PET-OMat-S (machine-learned potential) predicts that HfIr2Si2 (I4/mmm) (on the lattice of HfNi2Si2) (remark: without LO-TO splitting) has a maximum zone-center phonon frequency (no LO-TO splitting) of 687 1/cm.
LDA gives CuY2La (P4mm, no. 99) (remark: doubtful) a Fermi velocity averaged over the Fermi surface of 2.669 10⁵ m/s.
r2SCAN+rVV10 gives Mo2V (C2/m, no. 12) a ΔEf of -0.13 eV atom⁻¹.
LAK gives NbO (Pm-3m, no. 221) (uniaxial strain ε = +1% along [111]) a cell volume per atom of 13.0 A^3/atom. Experimentally, unstrained NbO (Pm-3m) has a volume of 12.44 Å³/atom (diffraction).
HSE06 predicts that ordered Mn2Ga0.5Al0.5 (Cmmm, no. 65) ((001) in-plane biaxial strain of -1.2%) has a calculated band gap of 0.00 eV.
SOGGA11-X gives zircon-type VYO4 a calculated band gap of 6.71 eV. In the lab, it shows a band gap of 3.5 eV.
rVV10 predicts that Pt3HfS8 (P-3m1, no. 164) ((0001) in-plane biaxial strain of -1.5%) has a cell volume per atom of 19.9 A^3/atom.
BEEF-vdW gives SnInAg2Sb2 (R3m, no. 160) a cell volume per atom of 27.4 A^3/atom.
PBEsol predicts that Rb2SeCl4I2 (I4/m, no. 87) has a bulk modulus B0 of 10 GPa.
HSE06 predicts that CdCu2SiS2Te2 (Fmm2, no. 42) has a calculated minimum direct band gap of 1.252 eV.
HSE06 predicts that HgCd2S2Te (Imm2, no. 44) has a calculated minimum direct band gap of 0.885 eV.
sX-LDA predicts that ScCdAsS (R3m, no. 160) has a calculated minimum direct band gap of 2.250 eV.
HSE06 gives CdBaOPo (P6_3mc, no. 186) a calculated minimum direct band gap of 1.510 eV.
PBEsol gives Ti3W2C5 (P-6m2, no. 187) a ΔEf of -0.23 eV atom⁻¹.
SevenNet-l3i5 (machine-learned potential) gives A15 Nb3Ge (Pm-3n, no. 223) (uniaxial strain ε = +0.75% along [110]) a cell volume per atom of 17.4 A^3/atom. In the lab, unstrained Nb3Ge (Pm-3n) shows a volume of 17.25 Å³/atom (diffraction).
SOGGA11 predicts that AgIn2AsS2 (I-4m2) (at 2 GPa) has a lowest ω_opt(Γ) (< 0 if imaginary) of 36.68 1/cm.